Calculated properties

| Compound | Symmetry | lab value | Theory | Volume [Å³/atom] |
|---|---|---|---|---|
| KSb | P2₁/c | volume 37.95 Å³/atom (diffraction) | BLYP | 42 |